Q: What does r2SCAN+rVV10 give for the (01-11) surface plane of SrGaSiH (#156) (remark: may be polar)?
A: The surface energy is 1.2 J/m².

Task: estimate the HSE06 result for LaTeBr (Pnma).
Answer: calculated least direct gap 1.37 eV

Task: estimate the r2SCAN result for sodalite-type Mg4P6N12S.
Answer: calculated least direct gap 5.63 eV

Q: What does PBE give for the (21-30) surface plane of CePa2 (#191)?
A: The surface energy is 1.2 J/m².

Q: What does r2SCAN give for LaCuBi2 (#139)?
A: The volume is 27 Å³ per atom.

Q: What does r2SCAN with independent particles and HSE06's gap, at long wavelengths give for rock-salt BaS (gap: HSE06, wavelength: 589, thickness: 500)?
A: The long-wave refractive index by independent particles is 2.08 and the long-wave birefringence by independent particles is 0.000.
In the lab, BaS (Fm-3m) shows a refractive index of 2.155 (at 589 nm).

Q: What does NEVPT2 give for CsScMo2O8 (P-3m1)?
A: The energy of Cr³⁺'s ⁴T2 band is 1.89 eV and the energy of Cr³⁺'s ⁴T1(F) band is 2.88 eV.

Task: estimate the r2SCAN result for NaOH (Cmc21).
Answer: volume 10 Å³ per atom
As measured, NaOH (P21/m) has a volume of 10.98 Å³/atom (diffraction).

Q: What does PBE give for CuAl2-type FeGe2?
A: The largest atomic moment is 1.49 μB, the magnetisation is 0.00 T, the size of the spin polarisation at Fermi level is 0.0 % and the lead of parallel spins over the best other order is -26 meV per magnetic atom.
Experimentally, FeGe2 (I4/mcm) has an ordered moment of 1.2 μB (for Fe).

Task: estimate the HSE06 result for three-coordinate fluorine with a neighboring titanium atom in HfO2 at a relative chemical potential Δμ(O) of −4.5 eV.
Answer: depth of the first electron 2.44 eV, relaxation energy of the first electron 1.02 eV and binding energy 0.0702 eV

Task: estimate the HSE06 multiphonon and radiative capture in SRH statistics result for the (Li, O) defect pair in the Al4Ga14In18N36 layer (d = 10 nm).
Answer: log10 of the SRH lifetime -8.58 s

Q: What does r2SCAN+rVV10 give for the (001) surface plane of La3Rh3Ge2Si (#59)?
A: The work function is 2.5 eV.

Task: estimate the VASP (PBEsol with hybrid band edges) result for germanium containing 10^20.1 gallium atoms per cm³ and grown at 700 °C.
Answer: log10 of the holes per cm³ 20.10, log10 of the compensating charge per cm³ 12.85, log10 of the solubility per cm³ 20.49 and supersaturation -0.244 eV

Q: What does r2SCAN+rVV10 give for Ca(OH)I (Pnma)?
A: The volume is 20 Å³ per atom.

Task: estimate the r2SCAN+rVV10 result for NiSn17OSe35 (#8).
Answer: net magnetic moment 0.0 μB per atom

Q: What does r2SCAN give for the (110) surface plane of SrIr2Al4 (#140) (another cut)?
A: The surface energy is 1.4 J/m².

Task: estimate the Quantum ESPRESSO (PBE) result for 4e15 cm⁻³ doped 4H-AlN of thickness 20 µm.
Answer: breakdown voltage 6850 V, log10 of the tunnelling current at breakdown -7.83 A/cm², field at which electrons ionise 10⁴ times per cm 5.17 MV/cm and holes' ionisation threshold 4.66 eV

Q: What does r2SCAN+rVV10, against HSE06's band edges give for H_i in AgSe3I (#53)?
A: The defect's deepest level, from the nearer band edge is 1.07 eV, the defect's donor level, below the conduction-band bottom is 1.13 eV and the interstitial hydrogen's acceptor level above the valence-band top is 1.07 eV.

Q: What does r2SCAN give for InRh3V4O16 (#10)?
A: The formation energy is -2.0 eV per atom.

Task: estimate the r2SCAN result for TmNi4Au (#216).
Answer: formation energy -0.4 eV per atom

Task: estimate the DFT code (PBEsol) result for SiO2: α-quartz with 1 F and 2 H added, in charge state −1, structure 91716b.
Answer: energy from the start -1.70 eV

Task: estimate the DFT code (r2SCAN) result for Ca/Si(2 ML)/GaP(110).
Answer: electron barrier 1.24 eV

Task: estimate the r2SCAN+rVV10 result for K2HfCl6 (#87).
Answer: volume 27 Å³ per atom

Task: estimate the RPBE result for the (112) surface of Pd5SnP (P4/mmm).
Answer: adsorption energy of C by RPBE 3.50 eV, adsorption energy of CH3 by RPBE 1.07 eV and adsorption energy of C less that of CH3 by RPBE 2.43 eV

Task: estimate the band alignment in G0W0 (on r2SCAN's bands) result for the (10-10) surface plane of ScAlCO (#186).
Answer: ionisation energy by G0W0 4.83 eV and electron affinity by G0W0 at the most stable face 2.26 eV

Q: What does HSE06 give for SrTa2O6 (#162)?
A: The calculated band gap is 6.0 eV.
As measured, SrTa2O6 (orthorhombic, Pnma) has a band gap of 4.4 eV.

Task: estimate the DFT code (r2SCAN) result for a solid solution of 15 mol% AlAs in AlSb, Mg-doped at a level of 10^20.5 cm⁻³, after growth at 900 °C with anion share 0.7.
Answer: log10 of the holes per cm³ 20.33, acceptor level 0.0353 eV and supersaturation 0.238 eV

Q: What does PBE give for the +0.5% strained H3C-Si-O-Si(NH)-F surface dimer?
A: The strain and crowding energy is 0.77 eV per dimer and the ionisation energy is 4.79 eV.

Task: estimate the r2SCAN result for Ba2YFeO6 (Fm-3m).
Answer: volume 14 Å³ per atom

Task: estimate the r2SCAN result for WGe2 (#139).
Answer: volume 15 Å³ per atom

Q: What does r2SCAN+rVV10 give for Zr2HgH2 (#139)?
A: The volume is 14 Å³ per atom.

Q: What does HSE06 with spin-orbit coupling give for ScPS (Pnma)?
A: The narrowing of HSE06's band gap by spin-orbit coupling is 0.00 eV.